DFT-PBEsol run on La2CoAlO6 (space group R-3) finished: computed smallest direct gap = 0.840 eV
DFT-PBEsol run on rhombohedral Lu6MoO12 (space group R-3), -3% uniaxial strain along [0001] finished: computed smallest direct gap = 1.961 eV
B1WC run on Ba3Y2MoO9 (space group P-3m1) finished: computed smallest direct gap = 3.339 eV
HSE06+D3(BJ) run on Al4Te2SeS (space group R3m) finished: computed smallest direct gap = 2.181 eV, harmonic average of the effective mass of holes over crystal directions = 0.380 m_e, G_H = 22.13 GPa, E_VRH = 54.78 GPa, elastic stiffness coefficient c11 = 95.21 GPa, elastic stiffness coefficient c12 = 24.95 GPa
HSE06+D3(BJ) run on C6H15N3O7 (space group P21), at 0.5 GPa finished: computed smallest direct gap = 5.465 eV
HSE06@PBE run on RbGaHf2O6 (space group P4/mmm), +4.5% biaxial strain in the (110) plane finished: computed smallest direct gap = 3.336 eV
DFT (r2SCAN) run on zincblende indium antimonide (space group F-43m), biaxial ε_∥ = -0.8%, (110) plane (remark: doubtful: the gap is so narrow that the bands may be crossed or inverted) finished: computed smallest direct gap = 0.055 eV [expt.: unstrained InSb (F-43m): band gap 0.16 eV]
hybrid DFT (HSE06) run on Cd2Pb3S3Se2 (space group Imm2), in the Cd2Hg3S3Se2 lattice finished: computed smallest direct gap = 0.986 eV